First-principles data

Calculations on Al$_3$Ru (space group #136) with r2SCAN yield a volume of 17.2 Å3/atom.
In experiments on SrBi2Ta2O9 (I4/mmm), the volume is 13.85 Å³/atom (diffraction). With r2SCAN, we obtain for SrBi2Ta2O9 (space group I4/mmm) a volume of 13.5 Å3/atom.
Calculations on IrNi$_7$Si$_4$ (space group #164) with revPBE yield a volume of 11.6 Å3/atom.
Calculations on C$_4$VZr$_3$ (space group #221) with rev-vdW-DF2 yield a volume of 12.0 Å3/atom.